DFT results

Formula	Symmetry	System	observed	Method	Remark	Calculated band gap [eV]
CuAu-ordered GaInSb2	P-4m2	under 4 GPa pressure	Ga0.5In0.5Sb (alloy, F-43m) at ambient pressure: band gap 0.34 eV	r2SCAN+D4	-	0.29
Ga2InN3	Cm	-	-	HSE06@PBE	-	1.85
3R-MoSSe	-	-	MoSSe (P3m1): band gap 1.96 eV (film, 1 layer, 13 K, scanning tunnelling spectroscopy)	rev-vdW-DF2	-	0.64
Sc4YN5	C2/m	-	-	HSE06	-	0.97
Ba2O6SrW	R-3	-	-	PBE0@PBE	-	5.49
CdCl2-type NiCl2	R-3m	-3% biaxial strain in the (0001) plane	unstrained NiCl2 (R-3m): band gap 4.7 eV (single crystal, 100 K, photoconductivity)	r2SCAN+rVV10	-	1.99
AlGaO3	R3c	(0001)-plane biaxial strain: +1%, cell clamped out of plane	AlGaO3 (alloy, R-3c): band gap 6.45 eV (film, XPS energy-loss onset)	LDA	-	3.95
Ge4S2SeTe	Pm	-	-	LDA	-	0.33
zinc-blende CTi	-	-	-	MS2	-	0.58
Ba2F3Cl	R3m	on the lattice of Sr2F3Cl	-	HSE06@PBE	-	7.73
Ga2AlAs3	Imm2	+1.6% uniaxial strain along [010], other dimensions held	-	PBEsol	-	0.70
FeSe	-	2D sheet, uniaxial strain ε_xx = -2%, x ∥ shortest lattice vector	-	PW91	doubtful	0.00
HfNbO4	R-3m	in the unit cell of HfTiO4	-	PBE	-	0.00
orthorhombic SiS2	Ibam	-	-	PBE0	-	4.34
O4ScTa	P-4m2	under 4.5 GPa pressure	-	HSE06	-	4.06
BaCaO6Zr2	P4/mmm	-	-	r2SCAN	-	3.88
Hg6SeTe5	Cm	-	-	PBEsol	-	0.00
CoFe3Pt4	C2/m	ε_[001] = -0.5%, uniaxial	-	PBE	-	0.00
ScGaN2	P3m1	+3% biaxial strain in the (11-20) plane	-	GLLB-SC	-	3.12
Nb2O9Pb3Zr	P4/mmm	(001)-plane biaxial strain: +2%, cell clamped out of plane	-	r2SCAN	-	0.00
AlGaSb2	Cm	ε_[001] = +0.8%, uniaxial	-	PBE0@PBE	-	1.55
Si2CO6	C222	at 7.5 GPa	-	PBEsol	-	6.01
tetragonal GeO2	-	(001) plane strained biaxially by +2.4%	unstrained GeO2 (rutile, P42/mnm): band gap 4.6 eV	PBE0	-	3.65
CoRhRu	P3m1	-	-	PBE	-	0.00
ReMoO6	P4/mmm	+2% biaxial strain in the (001) plane	-	r2SCAN	-	0.00
TlCu4Se3	P4/mmm	-3% uniaxial strain along [001]	-	PBE	-	0.00
O5TaV	Pm	-	-	r2SCAN	doubtful	1.20
AgK2S4Sb	Fddd	-	-	HSE06@PBE	-	2.72
Se5TaV	I4mm	under 6 GPa pressure	-	PBEsol	-	0.00
LiBiHf2O6	P4/mmm	on the lattice of LiBiTi2O6	-	r2SCAN	-	2.97
InN4Sc3	Cmmm	-	-	GW (G₀W₀@PBE)	-	1.71
C5Si3Sn2	Cm	+2.4% [010] uniaxial strain, lateral dimensions fixed	-	PBE	-	1.30